DFT results

Compound; Symmetry; Case; Functional; Remark; V/N [A^3/atom]; measured
Cu2LaAsP; Cmcm, orthorhombic; -; PBEsol; -; 17.3; -
RhHfGe; Pnma, orthorhombic; -; PBEsol; -; 16.1; -
CsCl-type rhodium aluminide; -; -; mBEEF; -; 13.0; -
Ti5SSe5Te4; P3m1, trigonal; -; rev-vdW-DF2; -; 23.2; -
Ni3P2; P-4m2, tetragonal; -; HSE06; -; 11.9; -
AuSn; R-3m, rhombohedral; -; HSE06; doubtful: it relaxed to a cell whose proportions differ from the given one's by over 8%; 22.5; AuSn (P63/mmc): volume = 22.35 Å³/atom (diffraction)
Pb2Fe2Ca2C; C2/m, monoclinic; -; PET-OMat-S (machine-learned potential); -; 20.9; -
Pb2TiSnO6; Fm-3m; -; r2SCAN; -; 12.9; -
MoWGeSi3; P4mm, tetragonal; biaxial ε_∥ = +1.5%, (001) plane; PBEsol; -; 14.1; -
NiPd4; R-3m, rhombohedral; AFM, alternating (0001) planes; BEEF-vdW; -; 15.0; -
Pd2Cu7La3; R-3m, rhombohedral; -; PBEsol; -; 16.8; -
VNO2F6; Cmmm, orthorhombic; at 0.5 GPa; rev-vdW-DF2; -; 12.2; -
elemental manganese (Mn); P6_3/mmc, hexagonal; at 10 GPa, starting from the P63/mmc structure; MS1; -; 10.0; Mn (I-43m) at ambient pressure: volume = 12.20 Å³/atom (diffraction)
Ag2Cu7; P-31m, trigonal; -; EAM (force field); -; 13.2; -
Al2GaInSb4; P222, orthorhombic; -; PBEsol; -; 23.9; -
Ag2Ge3; P6_3/mmc, hexagonal; -; MS-PBEl; -; 19.7; -
Ti3Zr2Si4; P2_1/c, monoclinic; -; PET-OMAD-S (machine-learned potential); -; 15.9; -
LiNi4Hf; F-43m, cubic; -; HSE06; -; 12.5; -
AlCuNb; Imma, orthorhombic; -; r2SCAN; -; 14.5; -
Pd2PtNi5; Cmmm; -; PET-OMat-S (machine-learned potential); -; 12.6; -
YAgSSe; P21; at 8 GPa; MACE-MPA-0 (machine-learned potential); -; 20.9; -
8H-zinc monosulfide; -; initial structure: P63mc; TM; -; 19.3; volume = 19.71 Å³/atom (8-layer polytype, diffraction)
tetragonal double perovskite AuAgCs2Cl6; -; +2.4% uniaxial strain parallel to [001]; PET-OMat-S (machine-learned potential); -; 32.8; unstrained AuAgCs2Cl6 (I4/mmm): volume = 29.98 Å³/atom (diffraction)
GaV3C; Cmcm, orthorhombic; at 6 GPa; PET-MAD-S 1.6 (machine-learned potential); -; 11.6; -